1. MnAu2 (I4/mmm), neutral Au vacancy, 27-atom cell: PBE average outward movement of the atoms coordinating the defect site -0.066 Å, maximum displacement of a host atom from its unrelaxed position 0.150 Å
2. BiNbC2 (R3m), sheet, 1 layer: PBE+D3(BJ) (remark: doubtful) CBM depth below vacuum 4.9 eV
3. ZrNbC2 (R-3m), (11-20) surface, 6.4 Å film: PBEsol γ_surf 3.4 J/m2
4. AlScN2 (P3m1, trigonal), (11-20) surface plane, 6.7 Å thin film: LDA VBM depth below vacuum 4.7 eV
5. Al8Cu2RuCo (I4/mmm, tetragonal): PBEsol heat of formation -0.2 eV per atom
6. HgBa (Pm-3m, cubic), (110) surface plane, 8.7 Å thin film: PW91 DOS near E_F (about ±0.2 eV) 0.888 states/eV per atom
7. 2H-SiC (P63mc): WC (remark: doubtful: it includes the strain energy of another functional's geometry) heat of formation -0.3 eV per atom [measured: SiC (cubic, beta, F-43m): formation enthalpy -65.3 kJ/mol (298.15 K)]
8. phi-In2Ag, neutral indium vacancy defect, 24-atom simulation cell, Ag-rich chemical potentials: r²SCAN (remark: doubtful: it includes the strain energy of another functional's geometry) defect formation energy 0.7 eV
9. HfZrNbN3 (I4mm), (110) surface, 8.9 Å film: PBEsol average distance from each atom to its closest neighbor 2.171 Å, film thickness t from the outermost nuclear positions 7.144 Å, minimum interatomic distance 2.106 Å
10. Sb2Te3, sheet: PBE0@PBE VBM depth below vacuum 5.5 eV
11. ReMo2TiS8 (Pmm2, orthorhombic), neutral sulfur vacancy defect (next to 1 Mo and 2 Ti), simulation box of 24 atoms: PBE+D3(BJ) DOS near E_F (about ±0.4 eV) 0.378 states/eV per atom
12. Li (Fm-3m, cubic): r²SCAN+rVV10 cell volume per atom 21 A^3/atom [measured: volume 21.35 Å³/atom (diffraction)]
13. Ge3Si3N8 (R-3m), neutral Si vacancy (4-fold site), 28-atom cell, from the pure elements: SevenNet-0 (machine-learned potential) defect formation energy 9.3 eV
14. tetragonal Al3Zr, (100) surface plane, 4.0 Å thin film: r²SCAN vacuum work function 3.9 eV [measured: Al3Zr (phase not stated): work function 3.31 eV (1400 K, approximate)]
15. ZnMg4O5 (R-3m, rhombohedral), nitrogen-for-oxygen substitution (site 3 of 3), 1 of 20 replaced: LDA (remark: doubtful: it includes the strain energy of another functional's geometry) energy of substitution 4.9 eV
16. SnTiMg2O6 (R3, rhombohedral): rigid-ion Morse (force field) cell volume per atom 11 A^3/atom
17. In2Sb2Se3Te3 (Cm): PBE+D3(BJ) cell volume per atom 28 A^3/atom
18. Sn3SSeTe (P3m1, trigonal): WC theoretical HOMO-LUMO energy gap ΔE_HL 0.066 eV
19. MoW2Si6 (Fmmm, orthorhombic), neutral interstitial carbon, simulation box of 27 atoms: PBE DOS near E_F (about ±0.4 eV) 0.180 states/eV per atom
20. La2TeI2 (R-3m, rhombohedral), sheet, layer number N = 1: PBE+D3(BJ) vacuum work function 3.8 eV
21. Sn3SbAs2 (Immm, orthorhombic): PBE average distance d_avg from Sb to the 6 nearest atoms 3.046 Å
22. ilmenite-type LiNbO3 (R-3), Cd substituting for Li, 1 in 8: LDA theoretical largest eigenvalue gap in the neighborhood of the Fermi level 3.538 eV, theoretical HOMO-LUMO energy gap ΔE_HL 0.000 eV [measured: undoped LiNbO3 (trigonal, R3c): band gap 4.2 eV (single crystal)]
23. theta-CuGa2 (P4/mmm), (001) surface, 17.3 Å film: PBEsol average distance from each atom to its closest neighbor 2.560 Å, film thickness t from the outermost nuclear positions 15.09 Å, minimum interatomic distance 2.504 Å
24. BiLiCl4 (C2/m, monoclinic): PBE0@PBE theoretical bandgap 4.5 eV
25. Pt2Ir (Immm, orthorhombic): PBE heat of formation 0.1 eV per atom
26. InAlMg2 (P2/m, monoclinic), neutral interstitial aluminum, vs. pure elements, 32 atoms/cell: r²SCAN (remark: doubtful) defect formation energy 1.0 eV
27. HfCdO3 (C2/m, monoclinic), (001) surface plane, 14.1 Å thin film: LDA CBM depth below vacuum 4.0 eV
28. Mg2Si (Fm-3m), As substituting for Si, 1 in 8: r²SCAN a 6.327 Å, doped-site bond distance d_avg, averaged over the 8 nearest neighbours 2.816 Å, ΔV/V (per-atom volumes) -0.057 %
29. In2SeS (Cm, monoclinic), sheet, layer number N = 1: r²SCAN+D3(BJ) (remark: doubtful) VBM depth below vacuum 5.8 eV
30. MoTiSi4 (P2/c, monoclinic), (001) surface plane, 8.9 Å thin film: LDA (remark: doubtful: it includes the strain energy of another functional's geometry) γ_surf 2.2 J/m2
31. Ti2Ni (Fm-3m, cubic): PBEsol a 5.772 Å
32. CrZrHfN3 (P3m1, trigonal): HSE06 maximum local spin moment 2.228 μ_B